Computed values

Sc6Sn2O, (0001) film, about 10 Å thick (on the ordered crystal's own axes), with Al for the outermost Sc
functional: HSE12s
theoretical band-gap energy: 0.0 eV

LaAl₃O₆ (No. 15), (001) slab, 10.9 Å thick film
functional: DFT-LDA
theoretical band-gap energy: 3.5 eV

Au₅Al (No. 189), (101̄0) slab, 8.6 Å thick film
functional: HSE06 hybrid DFT
theoretical band-gap energy: 0.0 eV

Y₂CuAl₃ (No. 8), (010) slab, 8.9 Å thick film
functional: HSE06 hybrid DFT
theoretical band-gap energy: 0.0 eV

YZnSn₂, (100)-oriented film, t ≈ 9 Å, outermost Sn atoms replaced with In
functional: HSE06 hybrid DFT
theoretical band-gap energy: 0.0 eV

HfGeSi2O8 (Cmm2), (010) surface, 9.5 Å film
functional: HISS
theoretical band-gap energy: 5.3 eV

WFeIr₂ (No. 139), (100) slab, 5.7 Å thick film
functional: DFT (PBEsol)
theoretical band-gap energy: 0.0 eV

MgAgCl₃ (No. 148)
functional: HSEsol
theoretical band-gap energy: 4.4 eV

InGa3BP5 (R3m), (11-20) surface, 7.6 Å film
functional: HSE06 hybrid DFT
theoretical band-gap energy: 1.7 eV

Ta₂MoGe₂Si₄ (No. 5), (001) slab, 19.8 Å thick film
functional: HSE06 hybrid DFT
theoretical band-gap energy: 0.0 eV

BaSbO₃ (No. 148)
functional: evGW0@r2SCAN
theoretical band-gap energy: 1.7 eV
experiment: BaSbO3 (breathing-distorted cubic perovskite, Fm-3m): smallest direct gap = 2.54 eV (powder, 300 K, diffuse reflectance spectroscopy)

ordered ZnS₀.₈Se₀.₂ (No. 119), (100) slab, 7.7 Å thick film
functional: HSE06 hybrid DFT
theoretical band-gap energy: 3.4 eV

US₂Cl₂ (No. 166)
functional: LDA+U
theoretical band-gap energy: 1.9 eV

Ga₂B₂As₃Sb (No. 1)
functional: HSE06 hybrid DFT
theoretical band-gap energy: 0.4 eV

ordered ZrMo₀.₂₅W₀.₇₅Si (No. 12)
functional: r2SCAN meta-GGA
theoretical band-gap energy: 0.0 eV

La3CeCu2O8 (Amm2)
functional: DFT (PBEsol)
theoretical band-gap energy: 0.0 eV

Au₆AgSn₈ (No. 148), (0001) slab, 12.5 Å thick film
functional: HSE06 hybrid DFT
theoretical band-gap energy: 0.0 eV

NbCo (No. 62), (001) slab, 7.5 Å thick film
functional: HSE06 hybrid DFT
theoretical band-gap energy: 0.0 eV

Zr₄Cr₂Ti₅Mn (No. 38)
functional: HISS
theoretical band-gap energy: 0.0 eV

RbNaCdO2, (001) film, about 7 Å thick (on the ordered crystal's own axes), with Tl for the outermost Rb
functional: HSE06 hybrid DFT
theoretical band-gap energy: 2.8 eV

Ba₂P (No. 227), (001) slab, 6.6 Å thick film
functional: r2SCAN meta-GGA
theoretical band-gap energy: 0.0 eV

SrAgP (No. 194), (112̄0) slab, 6.5 Å thick film
functional: r2SCAN meta-GGA
theoretical band-gap energy: 0.3 eV

La₄RhPd (No. 124)
functional: HSE06 hybrid DFT
theoretical band-gap energy: 0.0 eV

W₂B₃ (No. 44), (100) slab, 4.5 Å thick film
functional: HSE06 hybrid DFT
theoretical band-gap energy: 0.0 eV